Crystal; Space group; Case; Method; Remark; Volume [Å³ per atom]; measured
Fe₀.₇₅Ga₀.₂₅N; F4̄3m, #216; randomly mixed alloy; DFT (r2SCAN); -; 11.2; -
tetragonal SrHfO3; I4/mcm; -; DFT (r2SCAN); -; 13.7; -
Ti1.167V3.833Se4; I4/m; random alloy; DFT (r2SCAN); -; 18.4; -
V₅S₂Se₂; I4/m, #87; randomly mixed alloy; DFT (r2SCAN); The cell didn't keep the structure that is given, since the atoms of one kind of site moved 0.16 Å together, so its values are those of a distorted form; 17.3; -
SrCr₀.₇₅Mo₀.₂₅O₄; I4₁/a, #88; randomly mixed alloy; DFT (r2SCAN); -; 14.1; -
Bi₂Ge₀.₂₅Mn₀.₇₅Te₄; R3̄m, #166; randomly mixed alloy; r2SCAN+rVV10; -; 32.0; -
double perovskite Sr₂MgReO₆; -; -; DFT (r2SCAN); -; 12.2; Sr2MgReO6 (I4/mmm): volume = 12.30 Å³/atom (diffraction)
Li₂PdBr₆; P3̄1m, #162; -; r2SCAN+rVV10; -; 25.2; -
rhombohedral La₂CoMnO₆; -; -; r2SCAN+U; -; 11.8; -
Cu₂Hg₀.₂₅Mn₀.₇₅SiSe₄; Pmn2₁, #31; randomly mixed alloy; DFT (r2SCAN); -; 21.9; -
Ga1.792Al0.208O3; R-3c; random alloy; DFT (r2SCAN); -; 9.5; -
Ca₅(BO₃)₃F; Cm, #8; -; DFT (r2SCAN); -; 12.6; volume = 12.59 Å³/atom (diffraction)
Ga₀.₈₈₃Al₀.₁₁₇N; P6₃mc, #186; randomly mixed alloy; DFT (r2SCAN); -; 11.3; -
BaSr₂Pt; Cmcm, #63; -; r2SCAN+rVV10; -; 39.5; -
Ca₀.₃₅Sr₀.₆₅WO₄; I4₁/a, #88; randomly mixed alloy; DFT (r2SCAN); -; 14.1; -
MnV₅O₁₂; C2, #5; -; DFT (r2SCAN); -; 13.4; -